Compound	Symmetry	Case	Theory	Remark	Result	measured
Ti3Se5Te	R3	on the lattice of Hf3Se5Te	rev-vdW-DF2	-	electronic density of states near the Fermi level (within about 0.2 eV) 0.413 states/eV per atom	-
Mn2Co21B6	Fm-3m	-0.75% biaxial strain in the (001) plane	r²SCAN	-	electronic density of states near the Fermi level (within about 0.4 eV) 0.919 states/eV per atom; spin polarization around the Fermi energy -53.27 %; highest spin moment of any atom 3.520 μ_B	-
trigonal Ru₆PtNi₂	P3̄m1, #164	external pressure of 6 GPa	HSE06	-	electronic density of states near the Fermi level (within about 0.2 eV) 0.841 states/eV per atom	-
cubic Ba₂SrRhSe₆	Fm3̄m, #225	-	LAK	doubtful: it includes the strain energy of another functional's geometry	enthalpy of formation -1.13 eV atom⁻¹	-
lime (CaO)	-	-1.2% [110] uniaxial strain	TM	-	ΔE vs. the undeformed cell 1.468 meV/atom; tension-positive uniaxial stress -2.441 GPa	-
NaSbO3	Cmcm	+2% uniaxial strain along [010]	optB88-vdW	-	theoretical E_g^dir 0.989 eV	unstrained NaSbO3 (ilmenite, R-3): band gap = 3.6 eV
Zn3CdHgSeTe4	Pm	+3% uniaxial strain along [010]	r²SCAN	-	cell length a 7.510 Å; lattice parameter b 4.522 Å; unit-cell parameter c 17.98 Å; theoretical density 6.021 g/cm^3; mean nearest-neighbor separation 2.640 Å; shortest bond length from Hg to its first coordination sphere 2.792 Å	-
MnFe2Al4	R-3m	-	PBEsol+SOC	doubtful	electronic density of states near the Fermi level (within about 0.4 eV) 0.454 states/eV per atom; highest spin moment of any atom 2.790 μ_B; largest absolute orbital contribution to an atom's magnetic moment 0.036 μ_B	-
orthorhombic Ag₂Se	Cmcm, #63	-	r²SCAN	-	K_0 28 GPa	-
SrHfS3	Cmcm	-	MACE-MPA-0 (machine-learned potential)	-	enthalpy of formation -1.78 eV atom⁻¹	-
KNbO3	Pm-3m	-1% uniaxial strain along [001]	HSE06	-	theoretical E_g^dir 3.564 eV; median optical excitation energy 7.350 eV; ΔE vs. the undeformed cell 1.767 meV/atom; tension-positive uniaxial stress -4.286 GPa	-
beta-SnSe	-	external pressure of 1 GPa	r2SCAN+rVV10	-	V/N 25.8 Å³/atom	SnSe (Fm-3m) at ambient pressure: volume = 27.27 Å³/atom (diffraction)